First-principles data

| formula | space group | functional | formation enthalpy [eV atom⁻¹] | expt. |
|---|---|---|---|---|
| monoclinic TmAgGe2S4 | Cm | r2SCAN+rVV10 | -0.88 | - |
| rhombohedral GaInS3 | R3m | r2SCAN+rVV10 | -0.66 | - |
| orthorhombic WGe2 | Pnma | r²SCAN | 0.07 | - |
| monoclinic HgS2C2N2 | C2/m | r²SCAN | 0.28 | formation enthalpy = 50.2 kcal/mol |
| cubic PdCa3Sr | Pm-3m | GGA-PBEsol | -0.29 | - |
| Ta3Au7Cd6 | P4/mmm | r2SCAN+rVV10 | -0.18 | - |
| CsI2Br | Pnma | r2SCAN+rVV10 | -1.06 | - |
| tetragonal ordered In0.2Al0.8P | I-4 | r2SCAN+rVV10 | -0.65 | - |
| LiYSn | P63mc | r2SCAN+rVV10 | -0.78 | - |
| rhombohedral SrSiH6 | R-3 | r2SCAN+rVV10 | -0.30 | - |
| rhombohedral SnRbBr3 | R-3 | r2SCAN+rVV10 | -1.27 | - |
| ZnBeGeS4 | I-4 | HSE | -0.76 | - |
| orthorhombic Rh2TcLaSi2 | Cmmm | r²SCAN | -0.86 | - |
| monoclinic As2P2S4 | P2_1/c | r²SCAN | -0.15 | - |
| monoclinic BiRb2SbTe4 | P2/m | r2SCAN+rVV10 | -0.67 | - |
| chalcopyrite CuBS2 | - | r²SCAN | -0.45 | - |
| orthorhombic NbOCl2 | Fddd | r2SCAN+rVV10 | -2.11 | NbOCl2 (C2): formation enthalpy = -774 kJ/mol (298 K) |
| AlSiS3 | P-31m | r2SCAN+D4 | -0.92 | - |
| trigonal AlLiSi3 | P3m1 | r²SCAN | 0.09 | - |
| PbV2O6 | C2/m | r²SCAN | -2.29 | PbV2O6 (Pnma): formation enthalpy = -1842 kJ/mol (room-temperature solution calorimetry) |
| monoclinic Zr2PdSe2S2 | Pm | vdW-DF3-opt2 | -1.28 | - |
| rhombohedral CrVB4 | R-3m | r²SCAN | -0.55 | - |
| cubic GaZnNi2 | Fm-3m | r²SCAN | -0.33 | - |
| monoclinic BiLaBa2O6 | C2/m | HSE | -2.40 | - |